Calculated properties

With r²SCAN, we obtain for antifluorite Na2S [Fm-3m] a bulk modulus of 31 GPa. In the lab, Na2S (Fm-3m) shows a bulk modulus of 49.4 GPa (antifluorite).

With rev-vdW-DF2, Reuss's bound, as under hydrostatic pressure, we obtain for β-GaS a bulk modulus of 28 GPa. As measured, it has a bulk modulus of 37 GPa.

Calculations on rutile-type CoF2 with vdW-DF2 yield a bulk modulus of 100 GPa. Experiment gives CoF2 (P42/mnm) a bulk modulus of 110.41 GPa (rutile, 298 K, adiabatic, Hill average from single-crystal elastic constants, ultrasonic pulse).

With AM05, we obtain for zinc-blende BrCu a bulk modulus of 50 GPa. Experimentally, it has a bulk modulus of 38.7 GPa.

Calculations on orthorhombic Br3CsPb with revTPSS yield a bulk modulus of 17 GPa. Experiment gives it a bulk modulus of 15 GPa (orange 3D perovskite, single crystal, high-pressure single-crystal XRD).

Calculations on AlCTi2 MAX phase [P63/mmc] with LDA yield a bulk modulus of 153 GPa. Experiment gives it a bulk modulus of 144 GPa (MAX phase).

Calculations on spinel CdCr2Se4 [Fd-3m] with revPBE+D3 (remark: D3 may have made this false) yield a bulk modulus of 78 GPa. In experiments on it, the bulk modulus is 81 GPa (powder, 300 K, synchrotron XRD in helium).

Calculations on NASICON-type O12P3RbTi2 with vdW-DF2 yield a bulk modulus of 112 GPa. As measured, it has a bulk modulus of 104 GPa (R-3c, single crystal, high-pressure single-crystal XRD).

Calculations on B31 NiSi with OFR2 yield a bulk modulus of 180 GPa. In experiments on it, the bulk modulus is 165 GPa (powder, 300 K, synchrotron X-ray diffraction in a diamond anvil cell).

Calculations on rutile F2Mg [P42/mnm] with rev-vdW-DF2 yield a bulk modulus of 96 GPa. When F2Mg (P42/mnm) is measured, the bulk modulus is 101.9 GPa (298 K, ultrasonic pulse superposition).

With r2SCANh, Reuss's bound, as under hydrostatic pressure, we obtain for triclinic CuO4W [P-1] a bulk modulus of 92 GPa. When CuO4W (P-1) is measured, the bulk modulus is 139 GPa (triclinic cuproscheelite, high-pressure powder x-ray diffraction).

Calculations on rhombohedral BiFeO3 [R3c] with r2SCANh, Reuss's bound, as under hydrostatic pressure yield a bulk modulus of 102 GPa. In the lab, it shows a bulk modulus of 100 GPa (powder, synchrotron XRD in a diamond anvil cell at room temperature).

With AM05, we obtain for α-O3Ti2 a bulk modulus of 228 GPa. In the lab, it shows a bulk modulus of 207.29 GPa (α-Al2O3 type, 300 K, adiabatic, Hill average of single-crystal constants, ultrasonic pulse).

With r2SCAN, Reuss's bound, as under hydrostatic pressure, we obtain for tetragonal Br5CsPb2 a bulk modulus of 13 GPa. Experiment gives it a bulk modulus of 11.5 GPa (tetragonal layered, high-pressure diffraction).

Calculations on B2 CoTi [Pm-3m] with PBEsol, Reuss's bound at 300 K, on the crystal relaxed again in that yield a bulk modulus of 178 GPa. In experiments on it, the bulk modulus is 154 GPa.

Calculations on SmAlO3 [Pnma] with LDA yield a bulk modulus of 206 GPa. In the lab, it shows a bulk modulus of 198 GPa (perovskite, isotropic aggregate).